First-principles data

1. NaCr3O8 (C2/m): PBE mass density 3.06 g/cc, energy above the lowest-energy combination of other phases -37 meV atom⁻¹, cohesive energy 5.10 eV per atom
2. Li2Mn3Te4 (C2/m): r2SCAN+rVV10 largest site-resolved magnetic moment 4.51 Bohr magnetons, net magnetization 0.00 T, energy change from FM to the most stable non-FM ordering -191 meV per magnetic atom
3. RbLiAl₂Se₄ (Cc): PBE0 magnetic moment 0.0 Bohr magnetons per atom
4. Ag₂Cr₃O₁₀ (P1): r2SCAN+U calculated E_g (direct) 1.39 eV
5. cotunnite-type ZrO2 (Pnma): PBE ΔH_f -3.3 eV per atom; vs expt.: ZrO2 (phase not stated): formation enthalpy -3.8023 eV/atom (298 K)
6. WOCl₃ (Immm): r2SCAN+rVV10 volume 22 Å3/atom
7. NiO (P6₃/mmc): r2SCAN+U ΔH_f -1.2 eV per atom; vs expt.: NiO (rocksalt, Fm-3m): formation enthalpy -239.7 kJ/mol, or -1.242 eV/atom (298 K)
8. double perovskite Ba₂InUO₆: r2SCAN+U magnetic moment 0.0 Bohr magnetons per atom
9. FeCr₂Se₄ (C2/m): r2SCAN+rVV10 ΔH_f -0.7 eV per atom
10. VCoGa8 (P4/mmm): r2SCAN largest site-resolved magnetic moment 1.68 Bohr magnetons, net magnetization 0.00 T, spin polarization ratio at the Fermi energy (absolute value) 0.0 %, energy change from FM to the most stable non-FM ordering -54 meV per magnetic atom
11. CaHfIr₂ (Fm3̄m): PBE volume 18 Å3/atom
12. CaFeON (C2): r2SCAN magnetic moment 0.0 Bohr magnetons per atom
13. NiCrVO6 (Cm): r2SCAN+U magnetic moment 0.0 Bohr magnetons per atom
14. GeSbAsTe (R3m): vdW-DF3-opt2 mass density 6.10 g/cc, electronic density of states at the Fermi level N(E_F) 0.057 per eV per atom
15. ThCI₃ (C2/m): r2SCAN+rVV10 magnetic moment 0.0 Bohr magnetons per atom
16. YPtGa4 (Cmcm): r2SCAN volume 18 Å3/atom
17. CrRh₂Te₄ (C2/m): r2SCAN magnetic moment 0.0 Bohr magnetons per atom
18. delafossite AgCrO2 (R-3m): r2SCAN+U largest site-resolved magnetic moment 2.47 Bohr magnetons, net magnetization 0.00 T, energy change from FM to the most stable non-FM ordering -4 meV per magnetic atom
19. Y2O2Se (P-3m1): PBE volume 18 Å3/atom
20. antiperovskite Ca₃PN (Pnma): a fit to the RPA's screening (on r2SCAN's bands) inverse screening length μ 1.25 Å⁻¹
21. Rb₂Li₂SnO₄ (P1̄): DD-r2SCANH with spin-orbit coupling E_g^dir − E_g (DD-r2SCANH) 0.00 eV
22. Sc₂Tl (P6₃/mmc): r2SCAN ΔH_f -0.4 eV per atom
23. CeCuSn (P6₃mc): r2SCAN mass density 7.34 g/cc, cohesive energy 4.31 eV per atom, electronic density of states at the Fermi level N(E_F) 0.13 per eV per atom
24. AgAuF6 (P21/c): HSE06 calculated E_g (direct) 1.62 eV, calculated E_g^SOC 1.48 eV
25. MgBeF₄ (I4̄): DD-r2SCANH E_g^dir − E_g (DD-r2SCANH) 0.00 eV
26. CsKNaSb (P3̄m1): HSEsol volume 40 Å3/atom
27. Tl2CdBr4 (P21): r2SCAN+rVV10 shear modulus G 5 GPa, elastic modulus (E) 13 GPa
28. RbGeTaS₅ (P1̄): HSE06 calculated E_gap 1.6 eV; vs expt.: band gap 1.92 eV (triclinic)
29. LiBO₂ (C222): HSE06 calculated E_g (direct) 9.23 eV, mass density 2.95 g/cc, energy above the lowest-energy combination of other phases 85 meV atom⁻¹; vs expt.: LiBO2 (P21/c): optical gap 7.56 eV (vacuum-UV transmission cutoff); LiBO2 (phase not stated): density 2.18 g/cm³ (298 K, monoclinic)
30. LaCrGe₃ (P6₃/mmc): r2SCAN largest site-resolved magnetic moment 2.79 Bohr magnetons, net magnetization 0.00 T, spin polarization ratio at the Fermi energy (absolute value) 0.0 %, energy change from FM to the most stable non-FM ordering -58 meV per magnetic atom; vs expt.: ordered moment 1.4 μB (hexagonal perovskite, for Cr, 5 K, neutron powder diffraction), saturation moment per atom 0.25 μB (hexagonal)
31. barringerite (Fe₂P): r2SCAN mass density 7.21 g/cc, energy above the lowest-energy combination of other phases 19 meV atom⁻¹, cohesive energy 4.55 eV per atom, electronic density of states at the Fermi level N(E_F) 0.45 per eV per atom; vs expt.: density 6.9 g/cm³ (hexagonal, theoretical density)
32. Y₂Mn₂C₃ (C2/m): r2SCAN ΔH_f -0.3 eV per atom